Computed values

Q: What does DFT-PBEsol give for LuAuSSe in C2/m, #12?
A: The average distance from the Au site to its 5 nearest neighbors is 2.655 Å.

Q: What does DFT-HSE06 give for Rh2Cu3 in R-3m?
A: The density of states within about 0.2 eV of the Fermi energy is 0.590 states/eV per atom, the polycrystalline shear modulus in the Voigt-Reuss-Hill approximation is 81.98 GPa, the aggregate Young's modulus Y (VRH) is 213.4 GPa, the elastic stiffness coefficient c11 is 339.6 GPa, the elastic stiffness coefficient c12 is 116.6 GPa and the elastic stiffness coefficient c13 is 105.2 GPa.

Q: What does DFT-HSE06 give for Mg4LaAl3 in P4/mmm (on the lattice of Mg4LaGa3)?
A: The bulk elastic modulus is 61 GPa.

Q: What does M06-SX give for Eu₂H₃I in P3̄m1, #164?
A: The largest local spin magnetic moment μ_spin is 6.791 μ_B.

Q: What does WC give for half-Heusler VCoGe?
A: The vt (polycrystal) is 3.632 km/s and the Debye temperature from elastic constants is 504.7 K.

Q: What does DFT-HSE06 give for Cs2RbFeF6 in I4/m (spins alternating (001) planes)?
A: The calculated band gap is 5.1 eV.

Task: estimate the DFT-HSE06 result for Ba₂NiPtO₆ in P3m1, #156.
Answer: calculated band gap 2.4 eV

Q: What does sX-LDA give for ordered Ba₀.₅Sr₀.₅O₂ in C2/m, #12 (at a pressure of 8 GPa)?
A: The calculated band gap is 4.0 eV.

Task: estimate the rVV10 result for C₂₂H₁₂N₂O₂S in P1̄, #2 (at a pressure of 3 GPa).
Answer: cell parameter a 6.655 Å, unit-cell parameter b 10.15 Å, lattice parameter c 10.33 Å, D_calc 1.804 g/cm3, average distance from each atom to its closest neighbor 1.205 Å and shortest bond length from O to its first coordination sphere 1.453 Å
Measurements on C22H12N2O2S (P-1) find a = 7.175, b = 10.612, c = 10.682 Å (173.1 K, X-ray diffraction, on the paper's own axes).

Task: estimate the WC result for YPdAu4 in R3m.
Answer: density of states within about 0.2 eV of the Fermi energy 0.485 states/eV per atom

Q: What does DFT-r2SCAN give for a freestanding sheet of Sb₄SSeTe₄ (uniaxially strained by +1% along a shortest lattice vector)?
A: The average electron effective mass is 0.13 m_e.

Q: What does PET-MAD-S 1.6 (machine-learned potential) give for K₂InBiI₆ in R3, #146?
A: The polycrystalline shear modulus in the Voigt-Reuss-Hill approximation is 3.86 GPa, the aggregate Young's modulus Y (VRH) is 10.52 GPa, the elastic stiffness coefficient c11 is 18.51 GPa, the elastic stiffness coefficient c12 is 11.90 GPa, the elastic stiffness coefficient c13 is 10.87 GPa and the elastic stiffness coefficient c33 is 13.70 GPa.